1. tetragonal Zr3GeO8 (No. 121): r2SCAN cell volume per atom 11.0 Å^3/atom [measured: volume = 10.91 Å³/atom (diffraction)]
2. trigonal NaScCdCl6 (No. 143): PBEsol cell volume per atom 21.0 Å^3/atom
3. Sr2IrNi2 (Immm): PBEsol cell volume per atom 20.1 Å^3/atom
4. cubic YCu4Al (No. 216): r2SCAN cell volume per atom 14.7 Å^3/atom
5. LiH2I (P21/m): r2SCAN+D3(BJ) cell volume per atom 19.3 Å^3/atom
6. OsGa3 (P42/mnm), at 9 GPa: PET-OMAD-S (machine-learned potential) cell volume per atom 16.6 Å^3/atom
7. TiRuRhMg (F-43m): LDA cell volume per atom 13.9 Å^3/atom
8. tetragonal CrMoIr8 (No. 83): PET-OMat-S (machine-learned potential) cell volume per atom 14.3 Å^3/atom
9. tetragonal Ti2VB2 (No. 127): HSE06 cell volume per atom 10.9 Å^3/atom
10. monoclinic Pd2Cl5F3 (No. 8): PBEsol cell volume per atom 18.7 Å^3/atom
11. AgAlO2 (P63/mmc): LDA cell volume per atom 10.7 Å^3/atom [measured: volume = 11.09 Å³/atom (diffraction)]
12. orthorhombic Ti3Ir2NiZnAl2 (No. 38): HSE06 cell volume per atom 14.5 Å^3/atom
13. trigonal BaZnSbH (No. 156): AM05 cell volume per atom 22.8 Å^3/atom
14. Al2O3 (R3m), +3% biaxial strain in the (0001) plane: WC cell volume per atom 9.6 Å^3/atom [measured: unstrained Al2O3 (R-3c): volume = 8.47 Å³/atom (diffraction)]
15. monoclinic Rb3KN4F2 (No. 8): PET-MAD-S 1.6 (machine-learned potential) cell volume per atom 20.7 Å^3/atom
16. monoclinic CsRbO2Cl (No. 8): HSE06 cell volume per atom 30.0 Å^3/atom
17. HfTaSi (Fmmm): LDA cell volume per atom 16.4 Å^3/atom
18. tetragonal FrGe2F5 (No. 139): PBEsol cell volume per atom 17.4 Å^3/atom
19. trigonal K2BaO2 (No. 164): BEEF-vdW cell volume per atom 23.4 Å^3/atom
20. L12 Pt3In: r2SCAN+SOC cell volume per atom 16.2 Å^3/atom [measured: volume = 15.86 Å³/atom (diffraction)]
21. Ba2SrNP (P4/mmm): PET-MAD-S 1.6+D3(BJ) (machine-learned potential) cell volume per atom 28.4 Å^3/atom
22. tetragonal BiGaO2S (No. 99): r2SCAN cell volume per atom 16.1 Å^3/atom
23. CaPbO2S (P4mm): rMS-RPBEl cell volume per atom 19.6 Å^3/atom
24. cubic Ta2WMo (No. 216): PET-OMAD-S (machine-learned potential) cell volume per atom 16.4 Å^3/atom
25. tetragonal SrPbWMoO8 (No. 82): PBEsol cell volume per atom 14.6 Å^3/atom
26. rhombohedral BaLa2Ru (No. 160): HSE06 cell volume per atom 39.5 Å^3/atom
27. cubic LiNi7 (No. 225): AM05 cell volume per atom 10.3 Å^3/atom
28. A15 V3Sb: rSCAN cell volume per atom 14.7 Å^3/atom [measured: volume = 14.71 Å³/atom (diffraction)]
29. tetragonal W3Mo5 (No. 123): HSE06 cell volume per atom 15.6 Å^3/atom
30. tetragonal TaRh (No. 123): AM05 cell volume per atom 15.4 Å^3/atom
31. trigonal Ta5VCN5 (No. 156): PBEsol cell volume per atom 10.4 Å^3/atom
32. cubic La3CoSn (No. 221): HISS+SOC cell volume per atom 29.4 Å^3/atom